## BaAuZnIn (R3m)
sX-LDA results
calculated E_gap: 0.00 eV

## Ti₂NbC₂Si (P6₃mc, No. 186)
DFT-PBEsol results
calculated E_gap: 0.00 eV

## Cd₂Sn₃O₈ (C2/m, No. 12), at 3 GPa
DFT-PBEsol results
calculated E_gap: 1.30 eV

## MgSbSeSI (C2/m, No. 12)
DFT-PBEsol results
calculated E_gap: 1.29 eV

## CaScZn4 (Pmmm), +1% biaxial strain in the (001) plane
DFT-HSE06 results
calculated E_gap: 0.00 eV

## hexagonal La₂O₃
WC results
calculated E_gap: 3.77 eV
experiment: band gap = 6.0 eV (approximate)

## vacancy-ordered double perovskite Cs₂SnCl₆
DFT-HSE06 results
calculated E_gap: 4.07 eV
experiment: optical gap = 4.53 eV (powder, diffuse reflectance)

## NaCl-type ScSe, +2% biaxial strain in the (001) plane, other dimensions held
GW (G0W0@PBEsol) results
calculated E_gap: 0.00 eV

## Cs₂TaOBr₃Cl₂ (Fmm2, No. 42)
RS-DDH results
calculated E_gap: 4.60 eV

## Sn₇C₃ (Imm2, No. 44)
DFT-HSE06 results
calculated E_gap: 0.00 eV

## BaIr2Ni (R3m)
OFR2 results
calculated E_gap: 0.00 eV

## AgHg₂GaS₄ (I-42m, No. 121)
r2SCAN0+SOC results
calculated E_gap: 2.12 eV

## MgZn₂S₂Te (P3m1, No. 156), on the lattice of CdZn2S2Te
HISS results
calculated E_gap: 1.75 eV

## HfAlC2 (P4/mmm)
HISS+SOC results
calculated E_gap: 0.00 eV

## LiZrRuSb (F-43m, No. 216)
DFT-HSE06 results
calculated E_gap: 1.92 eV

## WMoSSe3 (Pmn21)
HISS results
calculated E_gap: 1.45 eV

## AuS₂Br (C222₁, No. 20)
rev-vdW-DF2 results
calculated E_gap: 0.91 eV

## Sc₃InN₄ (Pmmm, No. 47)
HSE12 results
calculated E_gap: 2.13 eV

## Ag₂ZnGeS₃Se (Cm, No. 8)
DFT-HSE06 results
calculated E_gap: 1.42 eV

## PtTeSe (Pmn2₁, No. 31)
r2SCAN+SOC results
calculated E_gap: 0.00 eV

## Mn₂FeCoAl₈ (I4/mmm, No. 139)
DFT-r2SCAN results
calculated E_gap: 0.00 eV

## GeSe (I4/m, No. 87)
revTPSS results
calculated E_gap: 1.00 eV
experiment: GeSe (Pnma): band gap = 1.0 eV (single crystal, optical absorption)

## Sn₂S₃Te (P3m1, No. 156)
HSE12s results
calculated E_gap: 0.00 eV

## Na₂MgSiS₄ (I-42m, No. 121)
AM05 results
calculated E_gap: 3.12 eV